Calculated properties

MoSi₂ [I4/mmm, #139], freestanding 0.78 nm (001) film, 6-atomic-layer slab, both surfaces Si-terminated, unrelaxed spacing of 1.29 Å to the subsurface Mo layer, ordered O adlayer (9.7 atoms/nm²) on the top surface, T = 300 K, transport along [110] | r²SCAN (remark: not checked against measurements; partly reconstructed from the ideal cut) | ballistic conductance per width 2.78 G₀/nm | ballistic conductance per cross-sectional area 0.275 ×10¹⁵ S/m² | ratio to the bulk's ballistic conductance per area 2.45 | ratio to the bulk's conductivity (at the same constant relaxation time) 1.42
an isolated pair of neutral Sb and Te atoms, lowest electronic state found, relative to the separate atoms | scalar-relativistic CCSD(T) (remark: not checked against measurements) | interaction energy (0.9 Å apart) 490.8 eV | interaction energy (1 Å apart) 311.7 eV | interaction energy (1.1 Å apart) 200.2 eV | interaction energy (1.2 Å apart) 131.0 eV | interaction energy (1.3 Å apart) 87.17 eV | interaction energy (1.4 Å apart) 58.59 eV
a-Si₃N₄ with 4.3 NH₂/nm² and 4.3 NH/nm², Mo(CO)6 adsorbed on a full inhibitor layer of 2,2,6,6-tetramethyl-3,5-heptanedione (enol) (bound by Hthd + NH2* → C11H19O2* + NH3; 1.7 per nm²), less one molecule per cell,, lateral cell area: 1.16 nm² | r²SCAN+rVV10 (remark: one patch of a glass that a learned potential made; the reference layer relaxed to a lower form; the slab has a lower form) | shortest distance from the molecule's O to the surface's H 2.24 Å | height of the precursor's Mo above the undisturbed layer's top heavy atom -0.9 Å | net Bader charge of the adsorbed molecule -0.04 e
one N atom replacing one O atom in amorphous In-Ga oxide (In:Ga atomic ratio 3:1), at an O site with original bond lengths of 1.84 and 1.88 Å (Ga–O) and 2.18 Å (In–O) | HSE06 (relaxed in HSE06) (remark: a learned potential made the glass; not checked against measurements, and a related check on crystals missed; one site in one model) | effective correlation energy U -0.30 eV
monoclinic (P21/c) ZrO2 with Mg on 6.25% of the cation sites and compensating vacancies on 3.12% of the O sites, clamped to the polar phase's (001) plane at -2% biaxial strain, in its own lowest orientation, one quasi-random Zr30Mg2O62 cell | r²SCAN+rVV10 | volume per cation site 33.99 Å³ | mean in-plane stress (positive if tensile) -8.6 GPa
wurtzite Al₀.₇₅Sc₀.₂₅N with 4.17% B on the cation sublattice, fully relaxed, single Al₃₄Sc₁₂B₂N₄₈ SQS | HSE06 on r²SCAN+rVV10 geometries (remark: this method missed its lab check) | computed band gap (counting any defect levels) 4.6 eV
(0001) face of ruthenium with 25% of its hcp hollows filled by oxygen in a 2×2 superstructure, N atom (bonded to 3 C, and to Ru of the surface; one of 2 alike) of intact adsorbed 1,3-dimethylimidazol-2-ylidene, 0.99 nm⁻² coverage | r²SCAN ΔSCF on r²SCAN+rVV10 geometries (remark: not checked against measurements; a bond of the surface opens) | core-level N 1s binding-energy shift (relative to N bonded to 3 C in gaseous IMe, after adding the adsorbate-free surface's work function) -0.07 eV | initial-state part of the N 1s shift (relative to N bonded to 3 C in gaseous IMe, after adding the adsorbate-free surface's work function) 2.75 eV | final-state (screening) part of the N 1s shift (relative to N bonded to 3 C in gaseous IMe, after adding the adsorbate-free surface's work function) -2.82 eV
In-Ga-Zn oxide (amorphous, 1:1:2 metal atomic ratio), Zn atom (bonded to 4 O; 2.46 Å from the defect) at an O vacancy holding one H (charge +1; as H on metal; the missing O was bonded to 2 In and 2 Zn; nearest metals Zn at 1.8 Å, In at 2.1 Å, In at 2.3 Å, Zn at 2.5 Å and In at 3.1 Å) | LAK on r²SCAN geometries (remark: such values missed their lab check; a learned potential made the glass) | quadrupole coupling C_Q of ⁶⁷Zn 28.4 MHz
low-density a-InGaZnO₄ (4.75 g/cm³) with interstitial H | HSE (remark: a learned potential made the glass; not checked against measurements; some of its traps are shallow in r2SCAN, and may ionise in a larger cell) | standard deviation over sites of the energy as a hydroxyl beside two trapped electrons less that as a hydride (charge -1) 0.45 eV
the gas-phase reaction Ti(NMe2)4 + H2S → Ti(NMe2)3(SH) + HNMe2 | r²SCAN-D4//PBE0-D3(BJ) (remark: not checked against measurements) | reaction enthalpy at 298 K -38.5 kJ/mol
In-Ga-Zn oxide (amorphous, 5:1:3 metal atomic ratio), O atom (bonded to 2 In, 1 Ga and 1 Zn at 1.90 to 2.35 Å), defect-free quenched configuration #4 | LAK on r²SCAN geometries (remark: such values missed their lab check; a learned potential made the glass) | quadrupole coupling C_Q of ¹⁷O 2.46 MHz
N interstitial at the Σ5 (210)[001] symmetric tilt GB of CsCl-structured NiAl, solute coverage 1.36 atoms/nm² | RPBE (remark: not checked against measurements) | segregation energy from the same sort of site in bulk NiAl (negative if bound) (most stable site) -1.63 eV
the gas-phase reaction GeMe2(NH2)2 → GeMe(NH2)2 + Me | a collision-limit estimate on ωB97M-V//PBE0-D3(BJ) (remark: not checked against measurements) | log10 of an upper bound on the high-pressure rate constant in s⁻¹ (200 °C) -16.9 | log10 of an upper bound on the high-pressure rate constant in s⁻¹ (300 °C) -10.6 | log10 of an upper bound on the high-pressure rate constant in s⁻¹ (400 °C) -6.2
gaseous Ru(CNMe), name: (methyl isocyanide)ruthenium | B2GP-PLYP-D3(BJ)//ωB97X-D3(BJ) (remark: the singlet is spin-contaminated, so the true gap is probably about twice this) | electronic energy of the singlet relative to the triplet 0.33 eV
gaseous ZrCl3(NEtMe)⁻, doublet, anion of: trichloro(ethylmethylamido)zirconium | ωB97X-D3(BJ) | zero-point energy 3.069 eV
amorphous SiO₂ with a surface Si-CH₃ density of 4.1 nm⁻², Cl atom (in Cl3Si; bonded to Si; one of 3 alike) of reacted SiCl4 (split into Cl3Si (on O) and Cl (on Si)), 0.69 nm⁻² coverage | HSE06 ΔSCF on r²SCAN+rVV10 geometries (remark: not checked against measurements; one small patch, and a learned potential made the glass; other products may be lower) | core-level Cl 2p3/2 binding-energy shift (relative to Cl bonded to Si in gaseous SiCl4) -1.37 eV
Ni₃B [Pnma, #62], c < a < b setting | r²SCAN | lattice constant a 5.142 Å | lattice constant b 6.558 Å | lattice constant c 4.338 Å [experiment: a = 5.227, b = 6.613, c = 4.39 Å (powder XRD, on the paper's own axes)]
H interstitial in amorphous In-Ga-Zn-O (In:Ga:Zn = 3:1:2), charge +1 (hydroxyl), O–Zn bond length 2.14 Å, O–In 2.15 and 2.57 Å, H to next O 1.8 Å | r²SCAN (remark: a learned potential made the glass; this method's wavenumbers just missed their lab check) | harmonic O-H stretch wavenumber 3449 cm-1 | O-H bond length 0.979 Å | Bader charge of H 0.59 e
an extra Mo atom in amorphous Zn2SiO4, charge +4, Fermi level at mid-gap, mean over cells' lowest sites | r²SCAN+rVV10 on r²SCAN geometries (remark: not checked against measurements; a learned potential made the glass) | solution energy (against bulk Mo) 0.43 eV | solution energy (against a free Mo atom) -5.56 eV
reaction CH₃CO* + O* → CH₂CO* + OH* on the Ir(211) surface | r²SCAN+rVV10//rev-vdW-DF2 (remark: the same calculation in rev-vdW-DF2 missed its lab check; the barrier may be too low, as DFT didn't follow the whole path) | activation barrier from the separately adsorbed reactants 1.65 eV
gaseous MoCl4(OtBu), name: (tert-butoxo)tetrachloromolybdenum | binary-encounter-Bethe (BEB) theory on Hartree-Fock orbitals with an ωB97M-V threshold (remark: not checked against measurements; its ionization threshold is unsure; Hartree-Fock's electronic state may differ from DFT's) | total electron-impact ionization cross section at 70 eV 26.7 Å² | total electron-impact ionization cross section at 100 eV 26.2 Å² | total electron-impact ionization cross section at 200 eV 20.9 Å² | total electron-impact ionization cross section at 500 eV 12.3 Å² | total electron-impact ionization cross section at 1000 eV 7.46 Å²
Sc4Ir7Si6 [Im-3m], r2SCAN structure | LAK | ballistic conductance per area (across the (001) plane) 0.295 ×10¹⁵ S/m² | ballistic conductance per area (across the (110) plane) 0.313 ×10¹⁵ S/m² | ballistic conductance per area (across the (111) plane) 0.318 ×10¹⁵ S/m²
gaseous Ti(OiPr)2⁻, doublet, anion of: diisopropoxotitanium | ωB97X-D3(BJ) | Hirshfeld charge on the Ti atom -0.15 e | Hirshfeld charge on each isopropoxo ligand -0.42 e | Hirshfeld spin population on the Ti atom 1.03 | Hirshfeld spin population on each isopropoxo ligand -0.02
a-In-Ga-O (In:Ga = 1:2) containing an Cl_i defect, three-coordinate chloride site when q = -1, r(Ga–Cl) = 2.50 Å, r(In–Cl) = 2.85 and 2.87 Å, E_C − E_F = 0, ½Cl₂ reference state | HISS (remark: a learned potential made the glass; not checked against measurements; one site in one model) | formation energy (charge -1) -0.53 eV